compound & space group & experimental value & functional & result \\
\hline
Au$_{2}$O$_{3}$ & Fdd2, No. 43 & volume = 12.95 Å³/atom (diffraction) & PBE & atomic volume 14 A^3/atom \\
Rb$_{2}$VOCl$_{4}$ & P4mm, No. 99 & - & r2SCAN+U & calculated smallest direct gap 2.43 eV \\